First-principles data

Q: What does PBE, from the optical spectrum give for tetragonal InPd5Sb (space group P4/mmm, no. 123) (wavelength: 633, thickness: 10)?
A: The plasma frequency of the conduction electrons is 3.31 eV.

Q: What does r²SCAN+D4 give for VSb2 (space group I4/mcm)?
A: The formation energy is -0.11 eV/atom.

In the lab, NaI (Fm-3m) shows a highest zone-centre phonon of 115 cm⁻¹ (film, far-infrared transmission).
Q: What does r²SCAN+rVV10 give for hexagonal NaI (space group P63/mmc, no. 194) (remark: without LO-TO splitting)?
A: The maximum zone-center phonon frequency (no LO-TO splitting) is 146 cm⁻¹.

Task: estimate the r2SCAN result for SrPt3P (space group P4/nmm).
Answer: density 12.68 g/cm^3, decomposition energy ΔEd (compound minus competing phases) -31 meV per atom, E_coh per atom 5.38 eV/atom and N(EF) 0.44 per eV per atom